DFT results

GAM run on tetragonal CdS (P42/mnm) finished: static dielectric constant = 9.7; vs measured: CdS (P63mc): static permittivity 9.53 (single crystal, SAW substrate)
r2SCAN run on In3Al2N3Sb2 (R3m) (remark: doubtful: two programs disagree under PBEsol) finished: lattice constant c = 57.44 Å
OFR2 run on rhombohedral AlNiSr2 (R3m) finished: formation energy = -0.19 eV/atom
vdW-DF-cx run on chalcopyrite SnMgP2 finished: volume = 25.6 Å³/atom
PBEsol run on tetragonal CaBaAsF (P4/nmm) finished: volume = 25.8 Å³/atom
EAM (force field) run on tetragonal NiFeTi4 (P4/mmm) (remark: without LO-TO splitting) finished: highest zone-center phonon frequency = 284 cm-1
HISS run on orthorhombic LuAcSe3 (Cmcm) finished: calculated band gap = 1.67 eV
r2SCAN run on tetragonal Bi2O2Se (I4/mmm) finished: bulk modulus = 87 GPa
PBEsol run on tetragonal GeSe2 (I41/amd) finished: lowest optical phonon at the zone centre (negative if imaginary) = -26.29 cm⁻¹
HSE06 run on trigonal LaY (P-3m1) finished: formation energy = 0.02 eV/atom
EAM (force field) run on orthorhombic PtZr2 (Immm) finished: volume = 21.0 Å³/atom
PBEsol run on orthorhombic Al3PtWTi (Amm2) finished: formation energy = -0.48 eV/atom
CAM-B3LYP run on Ca4Sc2Ga4O13 (I-42m) (remark: doubtful: it includes the strain energy of another functional's geometry) finished: energy of mixing from Ca4Sc6O13 and Ca4Ga6O13 in the I-43m structure = 4.368 meV/atom
PET-OMAD-S (machine-learned potential) run on trigonal AlGa4ScAs6 (P3m1) (remark: without LO-TO splitting) finished: highest zone-center phonon frequency = 365 cm-1
PBEsol run on orthorhombic PtCuMoTa (Pmmm) finished: phonon-limited resistivity at 300 K = 24.1 μΩ cm
rSCAN run on cubic perovskite SrSiO3, at 10 GPa finished: volume = 9.5 Å³/atom; vs measured: SrSiO3 (C2/c) at ambient pressure: volume 14.87 Å³/atom (293 K, diffraction)
PBEsol run on In3AlSb3As (Cm), -0.5% uniaxial strain along [100] finished: lowest optical phonon at the zone centre (negative if imaginary) = 42.64 cm⁻¹
r2SCAN run on monoclinic Ga2Cu4Pt5Ni (C2/m), at 4 GPa finished: lowest optical phonon at the zone centre (negative if imaginary) = 35.08 cm⁻¹
r2SCAN+D4 run on matlockite-type BaFCl, +2.4% shear strain between [001] and [110] finished: lowest optical phonon at the zone centre (negative if imaginary) = 82.38 cm⁻¹, mean electronic relative permittivity = 2.828, long-wavelength refractive index (mean over directions) = 1.682; vs measured: unstrained BaFCl (tetragonal, P4/nmm): refractive index 1.64 (single value)
LDA run on rhombohedral NiIrBa2 (R3m) (remark: doubtful: it includes the strain energy of another functional's geometry) finished: formation energy = -0.16 eV/atom
r2SCANh run on K5H4Cl (Immm) finished: calculated band gap = 4.70 eV
AFQMC run on rhombohedral AlAgS2 (R3m) finished: cohesive energy = 3.990 eV/atom
AM05 run on NbPt4 (I4/m) (remark: doubtful: it includes the strain energy of another functional's geometry) finished: formation energy = -0.51 eV/atom
HSE06 run on rhombohedral FeV3Ta2 (R-3m) finished: lowest optical phonon at the zone centre (negative if imaginary) = 131.1 cm⁻¹
rev-vdW-DF2 run on CaLaRu2Sn2 (P4mm), +4.5% biaxial strain in the (001) plane, other dimensions held finished: calculated band gap = 0.00 eV
SevenNet-0 (machine-learned potential) run on orthorhombic La3As2Se (Immm), on the lattice of La3As2S (remark: without LO-TO splitting) finished: highest zone-center phonon frequency = 163 cm-1
r2SCAN run on Cd2HfSnO6 (R3) finished: highest zone-centre vibration of the computed cell = 748.2 cm⁻¹, energy of mixing from CdSnO3 and CdHfO3 in the R3c structure = -4.411 meV/atom
r2SCAN+D3(BJ)-ATM run on YScF6 (Fm-3m) (remark: doubtful) finished: hole mass (harmonic mean over directions) = 3.998 m_e
PBEsol run on rhombohedral RbIBr2 (R-3m) finished: calculated band gap = 1.94 eV
WC run on epsilon-Fe (remark: without LO-TO splitting) finished: highest zone-center phonon frequency = 336 cm-1
PBEsol+D3(BJ) run on trigonal ordered Ga0.5Al0.5N (P3m1) finished: calculated smallest direct gap = 2.800 eV
PBEsol run on monoclinic Nb3W5 (Pm) finished: bulk modulus = 259 GPa